At the r2SCAN+U level, cobalt fluoride in C2/m, #12 (remark: the magnetic order is undecided) shows a largest atomic moment of 2.66 μB, a magnetisation of 0.59 T and a lead of parallel spins over the best other order of -10 meV per magnetic atom. As measured, CoF2 (rutile, P42/mnm) has an ordered moment of 2.57 μB (powder, for Co, neutron diffraction).
At the r²SCAN level, neptunium technetium silicide (NpTc2Si2) in I4/mmm, #139 shows a largest atomic moment of 3.64 μB, a magnetisation of 0.00 T, a size of the spin polarisation at Fermi level of 0.0 % and a lead of parallel spins over the best other order of -13 meV per magnetic atom.
At the r2SCAN+U level, cobalt ruthenium fluoride (CoRuF6) in R-3, #148 shows a largest atomic moment of 2.62 μB and a magnetisation of 0.00 T.
According to PBE, NpB3 in R-3m has a largest atomic moment of 2.93 μB, a magnetisation of 0.00 T, a size of the spin polarisation at Fermi level of 0.0 % and a lead of parallel spins over the best other order of -9 meV per magnetic atom.
At the r²SCAN level, Fe2SbTe3 in Pm, #6 shows a largest atomic moment of 1.44 μB, a magnetisation of 0.00 T, a size of the spin polarisation at Fermi level of 0.0 % and a lead of parallel spins over the best other order of -4 meV per magnetic atom.
According to r²SCAN, cerium iridium germanide (CeIr2Ge2) in P4/nmm, #129 (remark: the magnetic order is undecided) has a largest atomic moment of 0.80 μB, a magnetisation of 0.10 T, a size of the spin polarisation at Fermi level of 35 % and a lead of parallel spins over the best other order of 1 meV per magnetic atom.
At the r²SCAN level, sodium cobalt chromium sulfide (NaCo3CrS5) in R-3m, #166 shows a largest atomic moment of 2.75 μB, a magnetisation of 0.00 T and a lead of parallel spins over the best other order of -117 meV per magnetic atom.
According to r²SCAN, cesium nickel oxide (Cs3NiO3) in P2_1/m, #11 has a largest atomic moment of 1.66 μB, a magnetisation of 0.00 T and a lead of parallel spins over the best other order of -2 meV per magnetic atom.
According to PBEsol, yttrium cobalt boride (Y6Co2B) in Immm, #71 has a largest atomic moment of 0.69 μB, a magnetisation of 0.00 T, a size of the spin polarisation at Fermi level of 0.0 % and a lead of parallel spins over the best other order of -5 meV per magnetic atom.
According to r2SCAN+rVV10, TcN4Cl2 in C2/m has a largest atomic moment of 0.49 μB, a magnetisation of 0.00 T, a size of the spin polarisation at Fermi level of 0.0 % and a lead of parallel spins over the best other order of -4 meV per magnetic atom.
According to r²SCAN, NaMn4P3 in I4mm has a largest atomic moment of 3.73 μB, a magnetisation of 0.00 T and a lead of parallel spins over the best other order of -278 meV per magnetic atom.
According to r²SCAN, gadolinium tritelluride in Cmcm, #63 has a largest atomic moment of 7.07 μB, a magnetisation of 0.00 T and a size of the spin polarisation at Fermi level of 0.0 %.